NbSn2PtS8 (niobium tin platinum sulfide) (space group P2/m), sheet, 1-layer | HSE06+D3(BJ) (remark: doubtful: it includes the strain energy of another functional's geometry) | formation energy from the elements: -0.53 eV per atom
intermetallic Zn2Ga2Al3 (space group C2/m) | DFT (LDA) (remark: doubtful: it includes the strain energy of another functional's geometry) | formation energy from the elements: 0.04 eV per atom
ordered Sc0.625Al0.375N (space group R-3m) | DFT (LDA) (remark: doubtful: it includes the strain energy of another functional's geometry) | formation energy from the elements: -2.05 eV per atom
intermetallic Sc5RuPd4 (space group P4/mmm) | PET-OMat-S (machine-learned potential) | formation energy from the elements: -0.85 eV per atom
RaFAt (space group P4/nmm) | DFT-PBEsol | formation energy from the elements: -2.81 eV per atom
Ti3TaIn2C2 (titanium tantalum indium carbide) (space group P3m1) | DFT-r2SCAN | formation energy from the elements: -0.77 eV per atom
MgIr2In (space group Fm-3m) | DFT-HSE06 (remark: doubtful: it includes the strain energy of another functional's geometry) | formation energy from the elements: -0.39 eV per atom
NaAlH4 (space group I41/a) | DFT-r2SCAN | formation energy from the elements: -0.21 eV per atom [expt.: formation enthalpy -27 kcal/mol (298 K)]
YbAl2Si2 (space group P-3m1) | MS-PBEl (remark: doubtful: it includes the strain energy of another functional's geometry) | formation energy from the elements: -0.31 eV per atom
SrFe2O6 (strontium iron oxide) (space group P-31m) | AM05 (remark: doubtful: it includes the strain energy of another functional's geometry) | formation energy from the elements: -1.55 eV per atom
Ba3Ca3As4P2 (space group R32) | DFT-PBEsol | formation energy from the elements: -1.07 eV per atom
ScRhSi3 (scandium rhodium silicide) (space group Cmmm) | DFT-HSE06 (remark: doubtful: it includes the strain energy of another functional's geometry) | formation energy from the elements: -0.77 eV per atom
intermetallic Co4In3Sn4Pb (space group Amm2) | DFT-HSE06 (remark: doubtful: it includes the strain energy of another functional's geometry) | formation energy from the elements: 0.22 eV per atom
ZrReS4 (zirconium rhenium sulfide) (space group C2/m), sheet, 1-layer | DFT (LDA) (remark: doubtful: it includes the strain energy of another functional's geometry) | formation energy from the elements: -1.08 eV per atom
InRhF6 (indium rhodium fluoride) (space group C2/m), sheet, 1-layer | r2SCAN-L (remark: doubtful: it includes the strain energy of another functional's geometry) | formation energy from the elements: -2.10 eV per atom
KTaO3 (potassium tantalum oxide) (space group R-3) | rev-vdW-DF2 (remark: doubtful: it includes the strain energy of another functional's geometry) | formation energy from the elements: -2.82 eV per atom [expt.: KTaO3 (perovskite, Pm-3m): formation enthalpy -1408 kJ/mol (powder, calorimetry)]
YPt2GaSi (yttrium platinum gallium silicide) (space group P4/nmm) | DFT-PBEsol | formation energy from the elements: -1.09 eV per atom
In4Ga2Te3Se3 (space group Cm) | r2SCAN+D3(BJ) | formation energy from the elements: -0.52 eV per atom
Sb7PS12 (space group Pm) | TM (remark: doubtful: it includes the strain energy of another functional's geometry) | formation energy from the elements: -0.32 eV per atom
Pb3Sn2S3Se2 (space group I4mm) | PET-MAD-S 1.6 (machine-learned potential) | formation energy from the elements: -0.58 eV per atom
ordered In0.875Al0.125P (space group Fmm2) | DFT-PBEsol | formation energy from the elements: -0.25 eV per atom
intermetallic TaTi2Mo5 (space group P42/mmc) | LAK (remark: doubtful: it includes the strain energy of another functional's geometry) | formation energy from the elements: -0.04 eV per atom
L12 AgCu3 | DFT-r2SCAN | formation energy from the elements: 0.09 eV per atom
Na4MoN2SO (space group P1) | DFT-PBEsol | formation energy from the elements: -0.92 eV per atom